According to HSE06, Al3GaN4 (P-4m2, #115) has a calculated minimum vertical band gap of 4.609 eV. Experimentally, Al0.75Ga0.25N (alloy, wurtzite, P63mc) has a band gap of 5.25 eV (film, 300 K, deep-UV photoluminescence).

At the GGA-PBEsol level, YBiO4 (I4_1/amd, #141) shows a calculated minimum vertical band gap of 0.925 eV.